First-principles data

With DFT-PBE, we obtain for Au2CuGe3 in P-3m1 (+0.75% biaxial strain in the (0001) plane) a DOS within ~0.4 eV of E_F of 0.366 states/eV per atom, a strain energy per atom of 0.778 meV per atom and an avg. in-plane stress (+ = tension) of 0.999 GPa.
With DFT (LDA), we obtain for AgIn2Bi2 in #107 a mean atomic volume of 25.1 A^3/atom.
With CHGNet 0.3.0 (machine-learned potential), we obtain for Pb6S5Se in #164 (+4.5% biaxial strain parallel to (0001)) a strain energy per atom of 9.297 meV per atom and an avg. in-plane stress (+ = tension) of 1.209 GPa.
Calculations on PtPdSn2 in #164 with DFT-PBE yield an elastic stiffness c13 of 80.84 GPa, an elastic stiffness c33 of 202.9 GPa, an elastic stiffness c44 of 53.43 GPa, a Hill-averaged Poisson ratio of 0.360, a longitudinal acoustic velocity (polycrystalline average) of 3.853 km s⁻¹ and a polycrystalline transverse sound velocity of 1.801 km s⁻¹.
Calculations on Na4ZrCO6 in #5 (+3% (010) biaxial strain, out-of-plane dimension fixed) with DFT-PBE (remark: doubtful) yield a m_h* (harmonic average over directions) of 6.223 m0.
With DFT-PBEsol, we obtain for GaAlB2N4 in #1 (54% unlike-species pairs, P1 ordering) an energy relative to the Cm ordering with 54% unlike pairs of -45.78 meV per atom.
Calculations on ScN in P63/mmc (+0.75% biaxial strain in the (0001) plane) with DFT-PBE yield a mean atomic volume of 13.7 A^3/atom. Experiment gives unstrained ScN (Fm-3m) a volume of 10.94 Å³/atom (diffraction).
With PET-OMat-S (machine-learned potential), we obtain for BaFe2S4 in #182 a mean atomic volume of 24.4 A^3/atom.
Calculations on cubic perovskite barium bismuthate with rev-vdW-DF2 yield a DOS within ~0.2 eV of E_F of 0.163 states/eV per atom.
Calculations on GeSi2 in P3m1 (-1.6% biaxial strain in the (11-20) plane) with DFT-PBEsol yield a lattice parameter a of 3.855 Å, a length of lattice vector c of 9.374 Å, a ρ of 3.503 g/cm3, an average nearest-neighbor distance of 2.346 Å, a smallest first-neighbour distance of silicon of 2.324 Å and a longest Si bond length in the first coordination shell of 2.379 Å.
With MACE-MPA-0 (machine-learned potential), we obtain for ZrAlN in #157 a mean atomic volume of 13.4 A^3/atom.
Calculations on Zn4P2S in #123 with DFT-PBE (remark: doubtful) yield a DOS within ~0.2 eV of E_F of 0.293 states/eV per atom.
With DFT-PBE, we obtain for MgIrAs2 in R3m (at 1.5 GPa) a lattice parameter a of 4.043 Å, a length of lattice vector c of 19.91 Å, a ρ of 6.476 g/cm3, an average nearest-neighbor distance of 2.416 Å, a smallest first-neighbour distance of iridium of 2.351 Å and a longest Ir bond length in the first coordination shell of 2.393 Å.
Calculations on SnCdGe2N4 in Cm (on the lattice of SnZnGe2N4) with DFT-PBE (remark: doubtful: the gap is so narrow that the bands may be inverted) yield a m_h* (harmonic average over directions) of 1.078 m0.
Calculations on Fe21Pt2C6 in #225 with DFT-PBE yield a mean atomic volume of 10.1 A^3/atom.
With DFT-PBE, we obtain for Sr2CaMoO6 in #225 (at 6 GPa) a conduction-band effective mass of 0.80 m0.
Calculations on TiSi3O8 in C2 with SevenNet-0 (machine-learned potential) yield a mean atomic volume of 18.1 A^3/atom.
With DFT-PBEsol, we obtain for K2CuAs in #63 (-2.25% biaxial strain parallel to (001)) a calculated minimum direct band gap of 1.128 eV.
Calculations on Ni in Fm-3m with DFT-PBE yield an elastic stiffness c12 of 158.1 GPa, an elastic stiffness c44 of 129.5 GPa, a largest local spin magnetic moment μ_spin of 0.628 μ_B, a polycrystalline transverse sound velocity of 3.233 km s⁻¹ and a θ_D from the mean sound velocity of 484.8 K. Experiment gives it a C12 of 147 GPa (single crystal, bulk value, ultrasonic), a C44 of 123.5 GPa (fcc, single crystal, 300 K, adiabatic), an ordered moment of 0.6 μB (for Ni, reduced to saturation at 0 K), a transverse speed of sound of 2.96 km/s (polycrystal, 293 K) and a Debye temperature of 440 K (calorimetric, low-temperature limit).
With PBE+D3(BJ), we obtain for ordered AlAs0.25P0.75 in #215 a lowest zone-center optical phonon frequency (negative if imaginary) of 118.1 1/cm.
Calculations on ordered CdSe0.5Te0.5 in #160 (-2% biaxial strain parallel to (0001)) with PET-OMAD-S (machine-learned potential) yield a mean atomic volume of 30.4 A^3/atom.
Calculations on nickel(II) selenide in #129 with rev-vdW-DF2 yield a lattice parameter a of 3.606 Å, a length of lattice vector c of 5.302 Å, a ρ of 6.633 g/cm3, an average nearest-neighbor distance of 2.363 Å and a shortest interatomic distance involving Ni of 2.363 Å. In the lab, NiSe (phase not stated) shows a density of 7.2 g/cm³ (300 K).
With rigid-ion Morse (force field), we obtain for ordered Mg0.5Zn0.5O in #156 (+2.4% (0001) biaxial strain, out-of-plane dimension fixed) a strain energy per atom of 12.62 meV per atom and an avg. in-plane stress (+ = tension) of 6.715 GPa.
With DFT-PBE, we obtain for RuFe in R-3m (remark: not the ground state) a mean atomic volume of 12.8 A^3/atom.